In the lab, NaCrTe2 (P-3m1) shows a saturation moment per atom of 0.65 μB (single crystal, in a saturating field, 2 K, SQUID magnetometry). Calculations on NaCrTe2 in R-3m with DFT-r2SCAN yield a magnetization M of 0.75 μB/atom.
Calculations on Sc2Ge2O5 in P-3m1 with rVV10 (remark: without LO-TO splitting) yield a top zone-centre optical mode of 517 cm-1.
Calculations on CrMnB8 in C2/m with DFT-PBEsol yield an atomic volume of 7.2 Å^3/atom.
Experiment gives SiC (phase not stated) a formation enthalpy of -65.3 kJ/mol (298 K). Calculations on 14H-silicon carbide with DFT-r2SCAN yield a ΔEf of -0.36 eV/atom.
With revPBE, we obtain for Ta2W3CN4 in Amm2 (+1% uniaxial strain parallel to [001]) a density of states N(E) averaged over approximately EF ± 0.2 eV of 0.330 states/eV per atom.
Calculations on Y2AgGa in P4/mmm (at a pressure of 6 GPa) with DFT-PBE yield a computed energy gap of 0.00 eV.
With DFT-r2SCAN, we obtain for TaTiO4 in Cmmm a magnetization M of 0.13 μB/atom.
Calculations on TiTaMo2 in P4/mmm with DFT-PBE yield an atomic volume of 16.4 Å^3/atom.